DFT results

| Formula | Space group | Case | Functional | Remark | Result | lab value |
|---|---|---|---|---|---|---|
| BaMgLaRuO6 | I-4 | Ba-site Cs (Cs_Ba), 1 in 4 | sX-LDA | not the ground state; doubtful: the cells may be in different spin or electronic states, so their differences needn't come from the stated change | calculated widest gap in the density of states around EF 2.329 eV; highest spin moment of any atom 2.355 μB | - |
| InGaAlN3 | Cc | - | evGW@r2SCAN | - | calculated widest gap in the density of states around EF 3.148 eV; calculated occupied-unoccupied gap 3.148 eV | - |
| CuB2C8N8 (copper(II) tetracyanidoborate) | - | neutral C monovacancy (V_C) (site 1 of 3) in a sheet, 19-atom cell | r2SCAN+D4 | doubtful | calculated widest gap in the density of states around EF 1.741 eV | - |
| RbK2TeH | P4/mmm | Cs substituting for Rb, 25% Cs | M08-HX | - | calculated widest gap in the density of states around EF 5.335 eV; calculated occupied-unoccupied gap 5.335 eV | - |
| CsK3Au2Sb2 | Pm | neutral Cs vacancy, 32-atom cell | PBEsol+D3 | doubtful: the moment doesn't fit the electron count, so bands are partly filled on this k-mesh | calculated widest gap in the density of states around EF 0.750 eV; calculated occupied-unoccupied gap 0.000 eV | - |
| Bi3NbO7 | C2221 | neutral Nb vacancy, 44-atom cell | HSE06 | - | calculated widest gap in the density of states around EF 1.405 eV; calculated occupied-unoccupied gap 0.000 eV; net magnetic moment of the simulation cell (spin only) 1 μB; highest spin moment of any atom 0.201 μB | - |
| AlPS2Se2 | P222 | Ge substituting for P (next to 4 Se), 1 in 4 | HSE06+D3(BJ) | - | calculated widest gap in the density of states around EF 2.448 eV; calculated occupied-unoccupied gap 0.000 eV | - |
| MgScGaS4 | Imma | S-site P (P_S) (next to 1 Ga, 1 Mg and 2 Sc), 1 in 16 | LC-ωPBE | - | calculated widest gap in the density of states around EF 5.649 eV; calculated occupied-unoccupied gap 5.649 eV; net magnetic moment of the simulation cell (spin only) 1 μB; highest spin moment of any atom 0.456 μB | - |
| Sr2AlO3H | I4mm | - | DD-RSH-CAM | - | calculated widest gap in the density of states around EF 6.906 eV; calculated occupied-unoccupied gap 6.906 eV | - |
| SbTaO4 | Pnna | Ta-site W (W_Ta), 1 in 8 | PBEsol | doubtful: the moment doesn't fit the electron count, so bands are partly filled on this k-mesh | calculated widest gap in the density of states around EF 2.373 eV; calculated occupied-unoccupied gap 0.000 eV | undoped SbTaO4 (phase not stated): band gap = 3.7 eV (powder) |
| Ba2ZrTiO6 | Fm-3m | Ti-site In (In_Ti), 1 in 4 | LDA | doubtful | calculated widest gap in the density of states around EF 2.230 eV | undoped Ba2ZrTiO6 (alloy, Pm-3m): band gap = 3.3 eV (diffuse reflectance) |
| gamma-H4NI | - | - | rVV10 | - | calculated widest gap in the density of states around EF 3.363 eV; calculated occupied-unoccupied gap 3.363 eV | - |